First-principles data

r2SCAN gives YbIn (space group Pm-3m) a volume per atom of 26.8 Å³/atom. In the lab, it shows a volume of 28.05 Å³/atom (diffraction).
r2SCAN+U predicts that RbMnCl4 (space group P2/c) has a ΔHf of -1.58 eV per atom.
r2SCAN predicts that Ba8RuSi (space group P4/nmm) has a volume per atom of 55.5 Å³/atom.
HSE06 predicts that TlGaF4 (space group I4/mcm) has a calculated Eg of 5.34 eV.
r2SCAN predicts that La2CoCuI (space group P-6m2) has a volume per atom of 26.9 Å³/atom.
PBE gives LiVSi2O6 (space group C2/c) a largest atom-resolved magnetic moment of 1.43 μB, a net magnetization of 0.00 T and an energy by which FM order is favored over the best competing order of -32 meV per magnetic atom.
PBE predicts that Ti2FeAl (space group P4/mmm) has a ΔHf of -0.35 eV per atom.
r2SCAN predicts that SrMnPF (space group P4/nmm) has a D_calc of 4.37 g/cc, an E_hull (compound itself excluded from the hull) of -58 meV atom⁻¹ and a cohesive energy Ec of 4.58 eV per atom.
r2SCAN gives CaV2O6 (space group C2/m) a D_calc of 3.10 g/cc, an E_hull (compound itself excluded from the hull) of -12 meV atom⁻¹ and a cohesive energy Ec of 5.98 eV per atom.
r2SCAN+D4 predicts that ScMoO4(IO3) (space group P-1) has a D_calc of 4.20 g/cc and an E_hull (compound itself excluded from the hull) of 32 meV atom⁻¹.
an optimally tuned hybrid with spin-orbit coupling predicts that vacancy-ordered double perovskite Rb2PtBr6 (space group Fm-3m) has a calculated Eg of 3.18 eV.
TASK gives LiYSi2O6 (space group C2/c) a calculated difference between the minimum direct gap and the fundamental gap with the TASK functional of 0.02 eV.
PBE gives RbAgUSe3 (space group Cmcm) a largest atom-resolved magnetic moment of 2.01 μB, a net magnetization of 0.00 T, an absolute DOS spin polarization at EF of 0.0 % and an energy by which FM order is favored over the best competing order of -9 meV per magnetic atom.
r2SCAN+D4 predicts that IrTeBr (space group P-3m1) has a volume per atom of 25.4 Å³/atom.
G0W0@r2SCAN predicts that BaNi2F6 (space group Fm-3m) (start: r²SCAN) has a fundamental gap from single-shot GW on top of r²SCAN of 6.67 eV, a minimum spin-conserving direct band gap (r2SCAN+G0W0) of 6.68 eV, a spin splitting of the conduction band edge (r2SCAN+G0W0) of 0.00 eV and a quasiparticle spin splitting of the VB edge in r²SCAN-based G_0W_0 of 0.00 eV.
PBEsol+DMFT at 600 K, paramagnetic gives Rb2MnCl6 (space group Fm-3m) a maximum root-mean-square z component of the instantaneous local moment in DMFT of 3.44 μB, a maximum single-axis long-lived local moment of the paramagnetic phase from DMFT of 3.2 μB and a DMFT band gap in the paramagnetic phase of 1.9 eV.
PBE predicts that AgF2 (space group Pbca) has a volume per atom of 15.4 Å³/atom. Experimentally, it has a volume of 13.59 Å³/atom (diffraction).
r2SCAN predicts that TiFeCo2P2 (space group I-42d) has a calculated Eg of 0.00 eV.
r2SCAN gives Li2NiIn (space group F-43m) a D_calc of 5.32 g/cc, an E_hull (compound itself excluded from the hull) of 65 meV atom⁻¹, a cohesive energy Ec of 2.75 eV per atom and a DOS(EF) of 0.45 per eV per atom.
r2SCAN predicts that K2NaAl(BO3)2 (space group P-3m1) has a volume per atom of 11.0 Å³/atom.
r2SCAN predicts that LaSc2N3 (space group P-3m1) has a bulk modulus K of 170 GPa.
r2SCAN+rVV10 predicts that AgInSiS4 (space group I-4) has a D_calc of 3.81 g/cc, an E_hull (compound itself excluded from the hull) of 9 meV atom⁻¹ and a cohesive energy Ec of 3.93 eV per atom.
r2SCAN predicts that Co3Al3Si4 (space group Im-3m) has a ΔHf of -0.35 eV per atom.
HSE06 gives KBe(CO3)F (space group P3c1) a calculated Eg of 7.10 eV.
r2SCAN gives MnZnSn2As4 (space group I-4) a net spin moment of 0.00 μB/atom.
r2SCAN gives ThMn2GaGe (space group P4/nmm) a D_calc of 8.44 g/cc, an E_hull (compound itself excluded from the hull) of 15 meV atom⁻¹, a cohesive energy Ec of 4.35 eV per atom and a DOS(EF) of 0.49 per eV per atom.
HSEsol predicts that K2GeP2 (space group Ibam) has a net spin moment of 0.00 μB/atom.
HSE06 gives Fe2O(PO4) (space group C2/c) a calculated Eg of 0.85 eV.
r2SCAN predicts that Li2CuO3 (space group P3112) has a largest atom-resolved magnetic moment of 0.46 μB, a net magnetization of 0.24 T and an energy by which FM order is favored over the best competing order of 16 meV per magnetic atom.
r2SCAN+U gives MnReCl6 (space group P-31m) a D_calc of 3.44 g/cc and an E_hull (compound itself excluded from the hull) of 37 meV atom⁻¹.
r2SCAN+rVV10 gives Na2Mg3C9Cl8 (space group P-3m1) a volume per atom of 17.4 Å³/atom.
r2SCAN predicts that Ac2ZrS5 (space group Pbam) has a bulk modulus K of 74 GPa.